crystal; system; measured; method; calculated minimum direct band gap [eV]; density [g/cm³]
cubic SnTe; spin-unpolarized; "SnTe (Fm-3m): band gap = 0.2 eV; SnTe (cubic, Fm-3m): density = 6.445 g/cm³ (298 K)"; HSEsol; 0.06; 6.60